Crystal & Space group & Case & Theory & Remark & Result & experimental value \\
\hline
cubic Ag$_{2}$O & Pn$\bar{3}$m, cubic & biaxial ε$_{∥}$ = -1%, (001) plane & PET-OMat-S (machine-learned potential) & without LO-TO splitting & highest-frequency Γ mode without LO–TO splitting 525 1/cm & unstrained Ag2O (Pn-3m): highest zone-centre phonon 540 cm⁻¹ (powder, 300 K, far-infrared absorption) \\
ZrHfO4 & Cmmm & - & PBE & - & density 7.166 g/cm³; average nearest-neighbor distance 2.100 Å; lattice parameter a 6.896 Å; unit cell dimension b 6.911 Å; cell length c 3.245 Å; average Hf-site bond length (6 nearest neighbors) 2.099 Å & - \\